How well do first-principles methods describe Sr(NO3)2 (Pa-3)?

Formation energy
- calculated, PBE: -1.107 eV/atom
- calculated, MS2: -1.086 eV/atom
- calculated, rVV10: -1.203 eV/atom
- calculated, LDA: -1.494 eV/atom
- calculated, HSE06: -1.086 eV/atom
- calculated, BLYP: -1.028 eV/atom
- calculated, PBEsol: -1.233 eV/atom
- calculated, HSEsol: -1.186 eV/atom
- calculated, B3LYP: -1.062 eV/atom
- calculated, optB88-vdW: -1.244 eV/atom
- calculated, vdW-DF3-opt2: -1.257 eV/atom
- calculated, r²SCAN+D3: -1.207 eV/atom
- calculated, PBE0: -1.089 eV/atom
- calculated, r2SCAN: -1.171 eV/atom
- lab: -975.9 kJ/mol, or -1.124 eV/atom (formation enthalpy, 298 K)
- lab: -978.2 kJ/mol, or -1.126 eV/atom (formation enthalpy, 298 K)
- lab: -978 kJ/mol, or -1.13 eV/atom (formation enthalpy, 298 K)
- lab: -978.6 kJ/mol, or -1.127 eV/atom (formation enthalpy, 298.15 K, National Bureau of Standards Technical Note 270 selected value)

C44
- calculated, LDA: 24.2 GPa
- calculated, r²SCAN+rVV10: 22 GPa
- calculated, r²SCAN+D4: 20.7 GPa
- calculated, BLYP: 10.5 GPa
- calculated, vdW-DF-cx: 19.1 GPa
- calculated, PBEsol: 18.2 GPa
- calculated, PBE0: 15.1 GPa
- calculated, r2SCAN: 19.5 GPa
- calculated, PBE: 13.9 GPa
- calculated, revPBE+D3: 15.2 GPa
- calculated, SCAN: 20.4 GPa
- calculated, PBE+D3: 16.8 GPa
- calculated, MS2: 18.4 GPa
- calculated, HSE06: 14.8 GPa
- lab: 14.6 GPa (single crystal, 293 K, ultrasonic)
- lab: 15.9 GPa (293 K, ultrasonic)
- lab: 14.32 GPa (single crystal)

Volume
- calculated, r²SCAN+D4: 12.84 Å³/atom
- calculated, r²SCAN+rVV10: 12.67 Å³/atom
- calculated, r2SCAN: 13.02 Å³/atom
- calculated, vdW-DF2: 13.74 Å³/atom
- calculated, PBEsol: 12.92 Å³/atom
- calculated, HSE06: 13.41 Å³/atom
- calculated, LDA: 11.99 Å³/atom
- calculated, BLYP: 14.38 Å³/atom
- calculated, PBE0: 13.41 Å³/atom
- calculated, vdW-DF-cx: 13.03 Å³/atom
- calculated, revTPSS: 13.42 Å³/atom
- calculated, rVV10: 13.08 Å³/atom
- calculated, r²SCANh: 12.97 Å³/atom
- calculated, PBE: 13.82 Å³/atom
- lab: 13.09 Å³/atom (diffraction)
- lab: 13.29 Å³/atom (173 K, diffraction)
- lab: 13.23 Å³/atom (diffraction)

C12
- calculated, PBE: 24.3 GPa
- calculated, PBE0: 26.6 GPa
- calculated, revPBE: 14.7 GPa
- calculated, HSE06: 26.3 GPa
- calculated, LDA: 39.2 GPa
- calculated, revPBE+D3: 24.9 GPa
- calculated, r2SCAN: 31.5 GPa
- calculated, PBEsol: 29.2 GPa
- calculated, vdW-DF-cx: 28.2 GPa
- calculated, rVV10: 32.8 GPa
- calculated, HSE06+D3: 31.1 GPa
- calculated, r²SCAN+D4: 33.3 GPa
- calculated, vdW-DF2: 29.9 GPa
- calculated, optB88-vdW: 32.2 GPa
- lab: 29.21 GPa (cubic, single crystal, 293 K)

Young's modulus
- calculated, optB88-vdW: 36.9 GPa
- calculated, r²SCAN+D4: 39.1 GPa
- calculated, PBE+D3: 32.4 GPa
- calculated, PBEsol: 35 GPa
- calculated, HSE06: 29.8 GPa
- calculated, LDA: 45.6 GPa
- calculated, MS2: 35.3 GPa
- calculated, RPBE: 17.4 GPa
- calculated, vdW-DF2: 30.8 GPa
- calculated, rev-vdW-DF2: 35.8 GPa
- calculated, revPBE: 18.7 GPa
- calculated, PBE: 28 GPa
- calculated, r2SCAN: 37 GPa
- calculated, SCAN: 38.3 GPa
- lab: 30.9 GPa (293 K, Hill average of single-crystal elastic constants)
- lab: 36 GPa (298 K, Hill average of single-crystal elastic constants)

Debye temperature
- calculated, r2SCAN: 306 K
- lab: 142 K (single crystal, from elastic constants, counted per formula unit not per atom)